{"formula": "Yb₂Te₅O₁₃", "sg": "P1̄", "xc": "r2SCAN+rVV10", "volume [Å³ per atom]": 14.8, "measured": "volume = 15.00 Å³/atom (diffraction)"}
{"formula": "KAlBr₄", "sg": "Pnna", "xc": "r2SCAN+rVV10", "volume [Å³ per atom]": 32.5}
{"formula": "LiTlInCl6", "sg": "P312", "xc": "r2SCAN+rVV10", "volume [Å³ per atom]": 24.6}
{"formula": "Fr2NaPbF6", "sg": "Fm-3m", "xc": "DFT-r2SCAN", "volume [Å³ per atom]": 19.6}
{"formula": "ScMg₃In", "sg": "R3m", "xc": "DFT-r2SCAN", "volume [Å³ per atom]": 22.5}
{"formula": "Sr2CuIO6", "sg": "I4/m", "xc": "DFT-r2SCAN", "volume [Å³ per atom]": 12.9}
{"formula": "Mg₃RhIn", "sg": "Cmcm", "xc": "DFT-r2SCAN", "volume [Å³ per atom]": 19.5}
{"formula": "KSr₂IO₆", "sg": "P2₁/c", "xc": "DFT-r2SCAN", "volume [Å³ per atom]": 15.3}
{"formula": "Na₂LiHgF₆", "sg": "P1", "xc": "DFT-r2SCAN", "volume [Å³ per atom]": 13.0}
{"formula": "Sr2Ni9Ge", "sg": "Cmmm", "xc": "DFT-r2SCAN", "volume [Å³ per atom]": 14.3}
{"formula": "BaGaAlO₄", "sg": "C2", "xc": "DFT-r2SCAN", "volume [Å³ per atom]": 15.3}
{"formula": "IrBrCl₆", "sg": "C2/c", "xc": "r2SCAN+rVV10", "volume [Å³ per atom]": 25.5}
{"formula": "CrP2", "sg": "Cmc21", "xc": "DFT-r2SCAN", "volume [Å³ per atom]": 12.8}
{"formula": "Tl₃Sc₂VSe₆", "sg": "C2/m", "xc": "r2SCAN+rVV10", "volume [Å³ per atom]": 24.8}
{"formula": "NaPaBrCl₄", "sg": "C2/m", "xc": "r2SCAN+rVV10", "volume [Å³ per atom]": 33.2}
{"formula": "Mg14MnZn", "sg": "P-6m2", "xc": "DFT-r2SCAN", "volume [Å³ per atom]": 21.3}
{"formula": "Ni₂Pd₂SnSi", "sg": "P4mm", "xc": "DFT-r2SCAN", "volume [Å³ per atom]": 14.2}
{"formula": "Pa₂Se₄Cl", "sg": "Ima2", "xc": "r2SCAN+rVV10", "volume [Å³ per atom]": 28.0}
{"formula": "SrMg16Al12", "sg": "I-43m", "xc": "DFT-r2SCAN", "volume [Å³ per atom]": 20.2}
{"formula": "Ba₂Sr₃Zn₄", "sg": "P2₁/c", "xc": "DFT-r2SCAN", "volume [Å³ per atom]": 36.4}
{"formula": "CsHgPaBr6", "sg": "P-31c", "xc": "r2SCAN+rVV10", "volume [Å³ per atom]": 40.5}
{"formula": "YFe10Si2", "sg": "Immm", "xc": "DFT-r2SCAN", "volume [Å³ per atom]": 12.9}
{"formula": "PdAgAuIn", "sg": "I4̄m2", "xc": "DFT-r2SCAN", "volume [Å³ per atom]": 17.4}
{"formula": "Mg12PdCu6", "sg": "Im-3", "xc": "DFT-r2SCAN", "volume [Å³ per atom]": 17.5}
{"formula": "Sr₂CeCu₂Se₅", "sg": "C2/m", "xc": "DFT-r2SCAN", "volume [Å³ per atom]": 24.7}
{"formula": "Sc₆FeRh₅", "sg": "Immm", "xc": "DFT-r2SCAN", "volume [Å³ per atom]": 16.3}
{"formula": "CuMnO2F2", "sg": "Cmmm", "xc": "r2SCAN+U+rVV10", "volume [Å³ per atom]": 11.1}
{"formula": "Ta2CrB2", "sg": "P4/mbm", "xc": "DFT-r2SCAN", "volume [Å³ per atom]": 11.3}
{"formula": "C₁₂H₁₈BaN₈O₁₀", "sg": "C2", "xc": "r2SCAN+rVV10", "volume [Å³ per atom]": 9.3}
{"formula": "ZrFeGa", "sg": "Imma", "xc": "DFT-r2SCAN", "volume [Å³ per atom]": 15.9}
{"formula": "CeCdCl₆", "sg": "C2/m", "xc": "r2SCAN+rVV10", "volume [Å³ per atom]": 27.6}
{"formula": "Y₂Rh₅B₄", "sg": "Fmmm", "xc": "DFT-r2SCAN", "volume [Å³ per atom]": 13.5}